{"formula": "L10 PtPd", "sg": "#123", "case": "+1.5% equibiaxial strain in (001)", "xc": "DFT (PBE)", "DOS within ~0.2 eV of E_F [states/eV per atom]": 1.864, "mean carrier speed at the Fermi energy [10⁵ m/s]": 3.228, "energy relative to the unstrained structure [meV per atom]": 3.813, "average in-plane stress (tensile positive) [GPa]": 2.653}
{"formula": "Co₃Cu₃Sn₂", "sg": "#25", "case": "[100] axis strained uniaxially by -1.2%", "xc": "DFT (PBEsol)", "DOS within ~0.2 eV of E_F [states/eV per atom]": 0.875, "spin polarization near E_F [%]": -40.77, "largest local magnetic moment (spin contribution) [Bohr magnetons]": 0.974, "energy relative to the unstrained structure [meV per atom]": 1.053, "uniaxial stress (tension positive) [GPa]": -2.266}
{"formula": "RuNi2Ga", "sg": "Fm-3m", "case": "at 4 GPa", "xc": "DFT (PBEsol)", "DOS within ~0.2 eV of E_F [states/eV per atom]": 1.446, "mean carrier speed at the Fermi energy [10⁵ m/s]": 1.524, "spin polarization near E_F [%]": -43.50, "largest local magnetic moment (spin contribution) [Bohr magnetons]": 0.637}
{"formula": "L21 MnPd₂Sb", "case": "[001] axis strained uniaxially by -0.8%", "xc": "LDA (VWN)", "DOS within ~0.2 eV of E_F [states/eV per atom]": 0.454, "mean carrier speed at the Fermi energy [10⁵ m/s]": 5.194, "spin polarization near E_F [%]": -17.04, "largest local magnetic moment (spin contribution) [Bohr magnetons]": 3.888, "observed": "unstrained MnPd2Sb (Fm-3m): ordered moment = 4.4 μB (for Mn, magnetic and neutron diffraction study)"}
{"formula": "RhNi₃Al₄", "sg": "#123", "xc": "DFT (PBEsol)", "DOS within ~0.2 eV of E_F [states/eV per atom]": 0.336}
{"formula": "Ni₂CN", "sg": "#123", "case": "in the unit cell of V₂CN", "xc": "DFT-LDA", "DOS within ~0.2 eV of E_F [states/eV per atom]": 0.796, "mean carrier speed at the Fermi energy [10⁵ m/s]": 3.357, "largest local magnetic moment (spin contribution) [Bohr magnetons]": 0.000}
{"formula": "InBSb2", "sg": "R3m", "xc": "r2SCAN meta-GGA", "DOS within ~0.2 eV of E_F [states/eV per atom]": 0.143}
{"formula": "CoPtCu", "sg": "#156", "case": "in the unit cell of CoNiCu", "xc": "DFT (PBE)", "DOS within ~0.2 eV of E_F [states/eV per atom]": 0.739, "spin polarization near E_F [%]": -58.57, "largest local magnetic moment (spin contribution) [Bohr magnetons]": 1.556}
{"formula": "LaGa2", "sg": "P6/mmm", "xc": "TPSS", "DOS within ~0.2 eV of E_F [states/eV per atom]": 0.529, "mean carrier speed at the Fermi energy [10⁵ m/s]": 4.852}
{"formula": "PtGe₂ (platinum digermanide)", "sg": "#58", "case": "-2% equibiaxial strain in (001)", "xc": "DFT (PBEsol)", "DOS within ~0.2 eV of E_F [states/eV per atom]": 0.393, "energy relative to the unstrained structure [meV per atom]": 10.62, "average in-plane stress (tensile positive) [GPa]": -4.501}
{"formula": "Mn₂OSe", "sg": "#166", "xc": "DFT (PBEsol)", "DOS within ~0.2 eV of E_F [states/eV per atom]": 0.444, "mean carrier speed at the Fermi energy [10⁵ m/s]": 3.742, "spin polarization near E_F [%]": 7.19, "largest local magnetic moment (spin contribution) [Bohr magnetons]": 3.501}
{"formula": "MnFeNi₆", "sg": "#225", "case": "-0.75% equibiaxial strain in (001)", "xc": "DFT (PBE)", "DOS within ~0.2 eV of E_F [states/eV per atom]": 0.755, "spin polarization near E_F [%]": -32.03, "largest local magnetic moment (spin contribution) [Bohr magnetons]": 3.086}